{"compound": "RbAlTi2O6", "space_group": "Immm", "method": "hybrid DFT (HSE06)", "theoretical smallest direct gap [eV]": 4.81}
{"compound": "As2Te2S", "space_group": "C2", "method": "rev-vdW-DF2", "total magnetic moment per atom [Bohr magnetons per atom]": 0.00}
{"compound": "Mn3FeSiAs", "space_group": "Pmm2", "method": "DFT (r2SCAN)", "largest site-resolved magnetic moment [μ_B]": 3.69, "net magnetization [T]": 0.73, "unsigned degree of spin polarisation at E_F [%]": 28, "energy by which FM order is favored over the best competing order [meV per magnetic atom]": -45}
{"compound": "Ba4Mn3O10", "space_group": "Cmce", "method": "r²SCAN+U", "total magnetic moment per atom [Bohr magnetons per atom]": 0.00}
{"compound": "ScRhSe", "space_group": "F-43m", "method": "hybrid DFT (HSE06)", "theoretical band gap [eV]": 0.00}
{"compound": "RbFeCuAs2", "space_group": "I-4m2", "method": "DFT (r2SCAN)", "bulk modulus [GPa]": 35}
{"compound": "PtIBr", "space_group": "Pc", "method": "r²SCAN+rVV10", "ρ [g/cc]": 7.85, "ΔE vs. competing phases [meV atom⁻¹]": 47, "atomization energy per atom [eV atom⁻¹]": 3.21}
{"compound": "KV3O5", "space_group": "P1", "method": "r²SCAN+U", "ρ [g/cc]": 4.19}
{"compound": "LuRhSn", "space_group": "P-62m", "method": "DFT (PBE)", "ρ [g/cc]": 10.73, "ΔE vs. competing phases [meV atom⁻¹]": -93, "atomization energy per atom [eV atom⁻¹]": 5.21, "electronic density of states at the Fermi level N(E_F) [per eV per atom]": 0.61}
{"compound": "LiScSe2", "space_group": "C2/m", "system": "gap: HSE06, wavelength: 589, thickness: 500", "method": "r²SCAN+D4", "theoretical Kane parameter E_p for the transition across the lowest direct bandgap [eV]": 0.25}
{"compound": "LiLaMnTe3", "space_group": "P6322", "method": "DFT (r2SCAN)", "total magnetic moment per atom [Bohr magnetons per atom]": 0.00}
{"compound": "AgNbO3", "space_group": "Im-3", "method": "DFT (r2SCAN)", "theoretical smallest direct gap [eV]": 1.20, "expt.": "AgNbO3 (Pbcm): optical gap 2.8 eV (roughly, at an unstated temperature, by optical absorption, on a polycrystal)"}
{"compound": "Fe2ScVO6", "space_group": "R3", "method": "r²SCAN+U", "mean atomic volume [Å3/atom]": 10.6}
{"compound": "ScRu2Sb(331) slab", "space_group": "Fm-3m", "method": "r²SCAN+rVV10", "surface energy γ [J/m2]": 2.41}
{"compound": "CsKSc2I6", "space_group": "P-6", "method": "r²SCAN+rVV10", "total magnetic moment per atom [Bohr magnetons per atom]": 0.00}
{"compound": "NaCd2InTe4", "space_group": "I-4", "method": "r²SCAN+rVV10", "ρ [g/cc]": 5.04, "ΔE vs. competing phases [meV atom⁻¹]": 37, "atomization energy per atom [eV atom⁻¹]": 2.64}